First-principles data

Within LDA, GeSi7 [P3m1] (-1.5% biaxial strain in the (10-10) plane, other dimensions held) is found to have a theoretical band gap of 0.00 eV.

YRhSi [P4/nmm] was studied in r2SCAN+SOC, where its DOS within ~0.4 eV of EF equals 0.614 states/eV per atom.

tetragonal Ba2OTe [P4/nmm] was studied in M11-L, where its theoretical direct band gap equals 2.252 eV. As measured, it has an optical gap of 2.93 eV (for light polarised perpendicular to c, at an unstated temperature, by optical absorption, on a thin flake of a single crystal).

Within r2SCAN+D3(BJ)-ATM, cubic CuPd2In [Fm-3m] is found to have a cell volume per atom of 15.1 Å^3/atom.

orthorhombic Ag3Au3TaNbS8 [C222] was studied in r2SCAN-L, where its electron band mass equals 0.38 m0.

Cd2Zn2SSe3 [P3m1] was studied in MACE-MPA-0 (machine-learned potential), where its cell volume per atom equals 25.9 Å^3/atom.

Within r2SCAN, chalcopyrite CuInTe2 (remark: without LO-TO splitting) is found to have a highest-frequency Γ mode without LO–TO splitting of 170 cm⁻¹.

Within PBEsol, orthorhombic Ga2Al2PSb3 [Pmm2] is found to have a lowest Γ-point phonon frequency excluding acoustic modes (imaginary reported as negative) of 51.04 cm⁻¹, an orientation-averaged phonon thermal conductivity at 300 K of 15.40 W/(m·K) and a mean phonon thermal conductivity κph at 300 K, excluding phonon-isotope scattering of 15.67 W/(m·K).

Within HSE06, trigonal Ga3AlP2Sb2 [P3m1] (at the lattice parameters of Ga3AlAs2Sb2) is found to have a DOS within ~0.2 eV of EF of 0.017 states/eV per atom.

Within HSEsol, Heusler NbNi2Ga [Fm-3m] is found to have a theoretical band gap of 0.00 eV. In the lab, NbNi2Ga (Fm-3m) shows a band gap of 0 eV (a metal, no gap).

Within vdW-DF-cx, CdAlSiN3 [P21] is found to have a harmonic average of the effective mass of holes over crystal directions of 1.367 m0.

tetragonal MgRhCu2 [P4/mmm] was studied in HSE06, where its cell volume per atom equals 13.5 Å^3/atom.